Calculated properties

We ran r2SCAN on hexagonal ReB2 and found that its bulk modulus is 354 GPa. Measurements on it find a bulk modulus of 383 GPa (hexagonal ReB2 type, 295 K, resonant ultrasound spectroscopy).
When CoPt2 (Cmcm, #63) is calculated with r2SCAN, the density is 17.64 g/cm³, the energy above competing phases is 59 meV/atom, the cohesive energy is 5.46 eV/atom and the states at Fermi level is 0.84 per eV per atom.
When NaCoAs (P4/nmm, #129) is calculated with r2SCAN (remark: the magnetic order is undecided), the largest atomic moment is 1.16 μB, the magnetisation is 0.00 T, the size of the spin polarisation at Fermi level is 0.00 % and the lead of parallel spins over the best other order is -1 meV per magnetic atom.
We ran r2SCAN on MnCo3 (P4/mmm) and found that its density is 8.30 g/cm³, its energy above competing phases is 3 meV/atom, its cohesive energy is 4.46 eV/atom and its states at Fermi level is 0.69 per eV per atom.
When CsIn5(TeO3)4Br8 (P1) is calculated with DD-r2SCANH with spin-orbit coupling, the excess of the least direct gap over the band gap by DD-r2SCANH is 0.01 eV.
When Ta3Cr8Al (P3m1, #156) is calculated with the bands' velocities (r2SCAN, with PBEsol's spin-orbit correction), the plasma energy in r2SCAN, with any correction for spin-orbit coupling is 2.82 eV.
We ran HSE06 on LaAlN2 (Pbca, #61) and found that its volume is 14.2 Å³/atom.
We ran PBEsol on Mo5Ge2As2 (C2/m, #12) and found that its volume is 16.3 Å³/atom.
We ran r2SCAN on K2BeGeS4 (C2, #5) and found that its net moment is 0.00 μB/atom.
When AlCl3 (Fddd, #70) is calculated with r2SCAN, the shear modulus is 16 GPa and the Young's modulus is 41 GPa.
When Ca2HgSn (Fm-3m, #225) is calculated with r2SCAN, the calculated band gap is 0.15 eV.
We ran Boltzmann equation in PET-MAD, on a structure that the potential relaxed and DFT didn't on NbIrSi (F-43m) (temperature: 300) and found that its mean lattice thermal conductivity at 300 K by the Boltzmann equation in a learned potential is 35.22 W/(m K), its lattice thermal conductivity in its best direction at 300 K by the Boltzmann equation in a learned potential is 35.22 W/(m K), its lattice thermal conductivity in its worst direction at 300 K by the Boltzmann equation in a learned potential is 35.22 W/(m K), its ratio of the best direction's lattice thermal conductivity to the worst's at 300 K by the Boltzmann equation in a learned potential is 1.00, its mean lattice thermal conductivity with one isotope of each element at 300 K by the Boltzmann equation in a learned potential is 35.42 W/(m K) and its mean width of the phonons, as a share of their frequency, at 300 K by the Boltzmann equation in a learned potential is 0.45 %.